Simulation summary

compound, space group, theory, lattice constant a [angstrom], c [angstrom], expt.
LaNi9Si4, No. 140, GGA-PBE, 7.850, 11.44, "a = 7.872, c = 11.481 Å (diffraction)"